Crystal & Space group & Case & Method & Result & experimental value \\
\hline
anatase (titanium dioxide) & - & +3.38% shear strain between [001] and [100] & HSE06+BSE & exciton binding energy (lowest direct state) 0.332 eV; photon energy of the first optically allowed exciton resonance 3.683 eV; refractive index n at 589 nm with electron-hole interaction 2.544 & TiO2 (I41/amd): exciton binding = 0.18 eV (for the direct exciton, relative to the direct gap, at 20 K, by photoemission and ellipsometry, on an n-doped single crystal); unstrained TiO2 (anatase, I41/amd): refractive index = 2.6 (at 589 nm, single value) \\
trigonal In2CuGeO5 & P3m1 & - & LDA & electronic DOS in a window of about ±0.2 eV centered on the Fermi energy 0.371 states/eV per atom & - \\
Ta2Fe3Co & R-3m & spins up-up-down & PBEsol+SOC & magnetic moment per atom 0.04 μ_B/atom & - \\
monoclinic AuGaOS & P2_1/c & - & r²SCAN & hole effective mass mh* harmonically averaged over directions 2.384 mₑ; 50th-percentile optical transition energy 5.939 eV & - \\